A sulfur-on-phosphorus substitution (next to 4 Ga) in AsGa2InP2 (P3m1) (substitution level 1/8) was studied in PBE+D4 (remark: doubtful), where its net spin magnetisation per cell equals 0.000 μB and its largest single-site spin moment (m_max) equals 0.000 μB. GeSi (Imm2) was studied in HSE06, where its computed smallest valence-to-conduction band gap at the same k-point equals 0.989 eV. Within PBEsol, Mg substituting for Ti in TiWC (P3m1) (1 in 9) is found to have a ΔE_sub of 2.66 eV. Within PBE, a neutral vacancy on the aluminum sublattice (site 1 of 4) in Al4TaTi (Imma) (pure-element reservoirs, 24-atom supercell) (remark: doubtful: it includes the strain energy of another functional's geometry) is found to have a formation enthalpy of 1.99 eV. Within LDA, a sheet of SnSSe (P3m1) (3 layers) (remark: doubtful) is found to have an E_vac − E_CBM of 5.57 eV. The (11-20) face of FeNi2Pt (P-6m2) (thickness t = 6.6 Å) was studied in EAM (force field), where its γ_surf equals 2.23 J/m2. Within HSE06, cuprite (Cu2O) is found to have a computed largest gap near E_F of 1.958 eV and a computed energy gap between occupied and unoccupied states of 1.958 eV. Experimentally, it has a band gap of 2.2 eV (direct). Within LDA, the (100) surface of Mo2CSi (Pmn21) (4.5 Å film) is found to have a D(E) averaged from about 0.2 eV below to about 0.2 eV above E_F of 0.632 states/eV per atom. BeCdS4Zn2 (P3m1) was studied in vdW-DF-C09, where its computed largest gap near E_F equals 1.901 eV and its computed energy gap between occupied and unoccupied states equals 1.901 eV. Within PBE, AlO3Sc (R3c) is found to have a Debye temperature derived from elastic moduli of 764.5 K. Ba-122 (As2BaFe2) was studied in PBE (remark: doubtful), where its volume per atom equals 19.8 A^3/atom. As measured, it has a volume of 20.43 Å³/atom (293 K, diffraction). Within PET-OMat-S (machine-learned potential), the (010) surface of Nb2GeS (Imm2) (3.5 Å film) is found to have a γ_surf of 1.66 J/m2. Within r²SCAN, the (110) face of S2Sn (I-42d) (thickness t = 11.7 Å) is found to have an E_vac − E_CBM of 4.83 eV. When S2Sn (P-3m1) is measured, the electron affinity is 4.16 eV (single crystal, 300 K, slight surface contamination, possible band bending, XPS and IPES). The (111) surface of Au (Fm-3m) (12.0 Å film) was studied in LDA, where its D(E) averaged from about 0.2 eV below to about 0.2 eV above E_F equals 0.318 states/eV per atom. Within PBEsol, GeHfN8Si4 (I-4) (remark: doubtful: the cell and its end members may not have kept one structure) is found to have an excess enthalpy over a mechanical mixture of I-42d GeSi2N4 and I-42d HfSi2N4 of 71.54 meV/atom. Within SCAN, the (0001) face of O2Sn (P3221) (thickness t = 8.3 Å) (remark: doubtful: it includes the strain energy of another functional's geometry) is found to have a γ_surf of 0.62 J/m2. Within PBEsol, a boron-on-carbon substitution (site 3 of 3) in C3Ge2Si5 (R3m) (16.7% B doping) is found to have a D(E) averaged from about 0.4 eV below to about 0.4 eV above E_F of 0.215 states/eV per atom. Within PBEsol, O3PdSr2 (Immm) is found to have a ΔE_f of -2.14 eV/atom. Within RPBE, the (001) face of bcc Fe (Im-3m) (thickness t = 8.5 Å) is found to have a work function φ of 3.21 eV. In experiments on the (001) surface of Fe (Im-3m), the work function is 4.67 eV ((001) face). Within LDA, the (11-20) face of Al6CoCu2Ni (P3m1) (thickness t = 6.1 Å) (remark: doubtful: it includes the strain energy of another functional's geometry) is found to have a γ_surf of 1.80 J/m2. An iodine-on-tellurium substitution (site 2 of 2) in SSe2TeZr2 (P3m1) (substitution level 1/8) was studied in PBE+D3(BJ), where its D(E) averaged from about 0.4 eV below to about 0.4 eV above E_F equals 0.445 states/eV per atom. Within PBE, CMo3N3Ta (P3m1) is found to have a ΔE_f of -0.46 eV/atom. The (001) face of OSSn (P213) (thickness t = 11.5 Å) was studied in PBE, where its ionisation energy equals 6.23 eV. InPS4 (I-4) was studied in PBEsol, where its unit cell dimension a equals 5.648 Å and its c-axis lattice parameter equals 8.961 Å. When InPS4 (I-4) is measured, a = 5.59 Å (tetragonal).